Simulation summary

We ran DFT (LDA) on KBrCl6 (space group C2/m) (remark: doubtful) and found that its direction-averaged hole mass mh (harmonic mean) is 1.191 m_e. When low quartz (SiO2) (applied [0001]–[11-20] shear of +3%) is calculated with MVS, the calculated energy gap is 6.93 eV. Measurements on unstrained SiO2 (quartz, P3121) find a band gap of 9.0 eV (approximate). We ran r2SCAN+rVV10 on W2MoS4Se2 (space group P-3m1) and found that its formation energy is -0.58 eV per atom. When Pd5CrAs (space group P4/mmm) is calculated with PET-OMat-S (machine-learned potential) (remark: not the ground state), the formation energy is -0.24 eV per atom. We ran TPSS on NiAu (space group R-3m) and found that its magnetic moment per atom is 0.22 μB per atom. When GaRhIrSc3 (space group I4/mmm) (lattice fixed to that of Sc3IrRhSn) is calculated with DFT (PBEsol), the electronic DOS in a window of about ±0.4 eV centered on the Fermi energy is 0.520 states/eV per atom. When ZnCa4S5 (space group R-3m) is calculated with vdW-DF-cx, the calculated energy gap is 2.34 eV. When In2Li3 (space group R-3m) ((0001)-plane biaxial strain: +1%) is calculated with DFT (PBEsol), the mean atomic volume is 18.7 Å^3/atom. In experiments on unstrained In2Li3 (R-3m), the volume is 19.18 Å³/atom (diffraction). When SnAlFe (space group I4mm) is calculated with PBEsol+DMFT, the largest long-lived d-shell local moment in the paramagnetic state is 0.858 μ_B, the largest instantaneous d-electron local moment is 1.825 μ_B and the quasiparticle mass enhancement is 2.780. When La3AsS3 (space group P21/m) is calculated with SCAN0, the calculated smallest direct gap is 1.702 eV. When Al2Hg3Se6 (space group R3) is calculated with DFT (PBEsol), the mean atomic volume is 27.3 Å^3/atom. When Ga6Cr6Mn (space group Immm) is calculated with DFT (r2SCAN), the mass density is 7.189 g/cm^3, the average nearest-neighbor distance ⟨dNN⟩ is 2.518 Å, the unit-cell edge length a is 4.945 Å, the b is 8.557 Å, the unit-cell parameter c is 8.573 Å and the mean distance d_avg of the 10 nearest atoms from the Cr site is 2.522 Å. We ran PET-OMat-S (machine-learned potential) on AgFe2Ti3 (space group P4/mmm) and found that its mean atomic volume is 14.4 Å^3/atom. When Ag2Tl (space group Cmcm) is calculated with r2SCAN+SOC, the electronic DOS in a window of about ±0.2 eV centered on the Fermi energy is 0.278 states/eV per atom. When AlMn2 (space group I4/mmm) is calculated with hybrid DFT (HSE06), the C13 is 167.2 GPa, the C33 is 347.6 GPa, the C44 is 177.5 GPa, the Poisson's ratio (Voigt–Reuss–Hill average) is 0.225, the isotropic aggregate VP is 7.694 km/s and the transverse acoustic velocity vT in polycrystalline form is 4.583 km/s. We ran hybrid DFT (HSE06) on Au2Yb (space group P6/mmm) (remark: 4f levels left out) and found that its calculated energy gap is 0.00 eV. We ran DFT (PBEsol) on Sn2CoLa6 (space group P-62m) ((0001)-plane biaxial strain: +1.5%) and found that its electronic DOS in a window of about ±0.2 eV centered on the Fermi energy is 1.270 states/eV per atom, its strain energy per atom is 2.154 meV/atom and its average in-plane stress (tensile positive) is 0.727 GPa. When CePd2Al3In5 (space group Cm) (+1.5% biaxial strain in the (100) plane) is calculated with DFT (PBEsol), the spin polarization around the Fermi energy is 54.84 %, the largest local magnetic moment (spin contribution) is 0.879 μ_B, the strain energy per atom is 3.904 meV/atom and the average in-plane stress (tensile positive) is 1.921 GPa. We ran PET-OMat-S (machine-learned potential) on AgCo3Ti8 (space group P4/mmm) (remark: without LO-TO splitting) and found that its ω_max(Γ) is 329 cm^-1. We ran rVV10 on alpha-CF4 (space group C2/c) (at 2 GPa) (remark: doubtful) and found that its direction-averaged hole mass mh (harmonic mean) is 6.210 m_e. We ran hybrid DFT (HSE06) on SnS (space group P63mc) and found that its calculated energy gap is 1.13 eV. In the lab, SnS (Pnma) shows a band gap of 1.01 eV (powder, diffuse reflectance spectroscopy). When BiPtBaO6 (space group P-31m) is calculated with rSCAN (remark: doubtful: it includes the strain energy of another functional's geometry), the formation energy is -1.33 eV per atom. When Cu2AgScF8 (space group I-4) ((001)-plane biaxial strain: +3.6%, cell clamped out of plane) is calculated with SCAN+rVV10, the largest local magnetic moment (spin contribution) is 0.806 μ_B. We ran DFT (r2SCAN) on Al3In3P2As4 (space group P3m1) ((0001)-plane biaxial strain: +1.5%) and found that its direction-averaged hole mass mh (harmonic mean) is 0.205 m_e, its strain energy per atom is 4.979 meV/atom and its average in-plane stress (tensile positive) is 2.127 GPa.